Task: estimate the HSEsol result for a freestanding sheet of ZrSnTe4 (remark: doubtful: this k-mesh is coarse for a metal).
Answer: work function φ 5.7 eV

Task: estimate the MACE-MPA-0 (machine-learned potential) result for a sheet of CoCl2 (+1.2% biaxial strain in its plane) (remark: without LO-TO splitting).
Answer: highest optical phonon frequency at Γ 217 cm-1

Task: estimate the HSE03 result for ZnHfO3 in Cm, no. 8.
Answer: calculated E_g 4.1 eV

Q: What does rev-vdW-DF2 give for AgGaSeTe in Cm (on the lattice of InGaSeTe)?
A: The average DOS within approximately ±0.2 eV of the Fermi level is 0.601 states/eV per atom and the mean magnitude of the group velocity on the Fermi surface is 4.277 10⁵ m/s.

Q: What does PBEsol give for Mg2SnGeO6 in Cm (+0.8% biaxial strain in the (100) plane)?
A: The a-axis lattice constant is 12.71 Å, the cell parameter along the b axis is 3.174 Å, the c is 6.042 Å, the ρ is 4.681 g/cm3, the mean distance to the closest neighbouring atom is 1.875 Å and the minimum distance from Ge to its nearest neighbors is 1.718 Å.

Task: estimate the PBE+D3(BJ) result for Mg2Zn2STe3 in Pm, no. 6.
Answer: effective mass of electrons 0.13 m0

Task: estimate the r2SCAN result for Be2Ta in Fd-3m (at 9 GPa).
Answer: lowest ω_opt(Γ) (< 0 if imaginary) 190.3 cm-1

Task: estimate the PBE result for ordered Sn0.75Si0.25O2 in C2, no. 5.
Answer: effective mass of electrons 0.29 m0

Task: estimate the PBEsol result for Fe2CoNi in Pmmm.
Answer: formation enthalpy 0.0 eV per atom

Q: What does GFN1-xTB (tight binding) give for 3R-MoSSe (remark: doubtful: it relaxed to a cell whose proportions differ from the given one's by over 8%; without LO-TO splitting)?
A: The highest optical phonon frequency at Γ is 364 cm-1.
Experiment gives MoSSe (Janus 2H-type monolayer, P3m1) a highest zone-centre phonon of 444 cm⁻¹ (monolayer, 10 K, Raman).

Q: What does PET-OMat-S (machine-learned potential) give for Fe9Pt2Ge in Cmmm, no. 65?
A: The bulk modulus is 141 GPa.

Task: estimate the BLYP result for La2Ni2I in P-6m2, no. 187 (remark: doubtful: it includes the strain energy of another functional's geometry).
Answer: formation enthalpy -0.7 eV per atom

Task: estimate the PBEsol result for a freestanding sheet of GaSe (both in-plane lattice constants changed by +1.5%).
Answer: EA 4.0 eV

Task: estimate the PBE result for Dy6Y4FeZn3 in P63/mmc, no. 194.
Answer: a-axis lattice constant 9.411 Å and c 9.543 Å

Task: estimate the vdW-DF-cx result for RbAu3Se2 in P-3m1, no. 164 (remark: doubtful: it relaxed to a cell whose proportions differ from the given one's by over 8%).
Answer: bulk modulus 26 GPa

Task: estimate the PBE result for Sc3InO6 in R3, no. 146 (-2.4% strain applied along the [0001] axis).
Answer: average transverse strain 0.604 %

Task: estimate the PBEsol result for Si6C5Ge in Cm (-3% biaxial strain in the (010) plane).
Answer: mean in-plane stress σ_∥ (positive = tensile) -13.29 GPa

Task: estimate the LDA result for NaLaZr2O6 in Cm.
Answer: ρ 5.403 g/cm3, mean distance to the closest neighbouring atom 2.107 Å, a-axis lattice constant 5.776 Å, cell parameter along the b axis 5.701 Å, c 8.221 Å and conventional unit-cell parameter β 90.23 deg

Task: estimate the r2SCAN result for Cd2Zn2Se3Te in Cm, no. 8 ((001) in-plane biaxial strain of -4.5%).
Answer: a-axis lattice constant 14.93 Å, cell parameter along the b axis 4.035 Å, c 7.550 Å, ρ 5.776 g/cm3, mean distance to the closest neighbouring atom 2.514 Å and minimum distance from Zn to its nearest neighbors 2.439 Å

Q: What does PBEsol give for ordered MnSe0.5Te0.5 in P3m1, no. 156 (remark: not the ground state)?
A: The bulk modulus is 50 GPa.

Q: What does r2SCAN give for Mg7PbSe6Te2 in Amm2, no. 38?
A: The effective mass of electrons is 0.60 m0.

Task: estimate the PBE+D3(BJ) result for ordered AlP0.5As0.5 in Cm, no. 8 (remark: doubtful).
Answer: effective mass of electrons 0.31 m0

Task: estimate the HSE06+D3(BJ) result for GaP.
Answer: calculated lowest direct bandgap 2.573 eV
Measurements on GaP (F-43m) find a smallest direct gap of 2.9 eV (sphalerite).

Task: estimate the r2SCAN result for Ce3Al in P63/mmc.
Answer: magnetic moment 0.7 μB per atom